According to GGA-PBE, cubic rubidium bromide (RbBr) in #225 (on the lattice of RbCl) has a computed E_g of 4.66 eV. In experiments on unstrained RbBr (rocksalt, Fm-3m), the band gap is 7.4 eV.
According to revPBE, trigonal AuCu5Sn6 intermetallic in #164 (-3% biaxial strain in the (10-10) plane) has a computed E_g of 0.00 eV.
At the TPSS level, MgCdHg4O6 in P3m1 shows a computed E_g of 0.00 eV.
According to LDA, orthorhombic HfPdTi intermetallic in #62 (at 10 GPa) has a computed E_g of 0.00 eV.
According to optB86b-vdW, Al4C2Ge in R3m has a computed E_g of 0.00 eV.
According to GGA-PBE, a 2D slab of SSeSn2 has a computed E_g of 1.18 eV.
According to LAK, rhombohedral Hf3MoN6WZr in #146 (+2.4% biaxial strain in the (0001) plane) has a computed E_g of 0.00 eV.
At the HSE06@PBE level, orthorhombic Hg2O3Te in #28 (at 2 GPa) (remark: doubtful: the step to a band edge, which was taken from another method's bands, may not hold here) shows a computed E_g of 2.47 eV.
At the TPSS level, orthorhombic hafnium titanium vanadium silicide (HfTi2VSi4) in #25 (at 2 GPa) shows a computed E_g of 0.00 eV.
According to GW (G0W0 from PBE), tetragonal strontium aluminum zirconium oxide (SrAl2ZrO6) in #123 has a computed E_g of 3.10 eV.
According to LDA, monoclinic C2CrMoSe2 in #10 has a computed E_g of 0.00 eV.
At the HSEsol level, rhombohedral copper aluminum titanium oxide (CuAlTi2O6) in #146 (-1.2% biaxial strain in the (0001) plane) shows a computed E_g of 2.23 eV.
According to HSEsol, a 2D slab of MgP2S6Sn has a computed E_g of 2.64 eV.
According to r²SCAN, tetragonal titanium oxide (TiO2) in #137 has a computed E_g of 2.94 eV. In the lab, TiO2 (anatase, I41/amd) shows a band gap of 3.2 eV.
At the GW (G0W0 from PBE) level, CdI2-type Se2Sn shows a computed E_g of 0.72 eV. When Se2Sn (P-3m1) is measured, the band gap is 1.0 eV (n-type).
According to HSEsol, monoclinic AlAs2Ga3P2 in #8 (-0.75% uniaxial strain along [001]) has a computed E_g of 1.88 eV.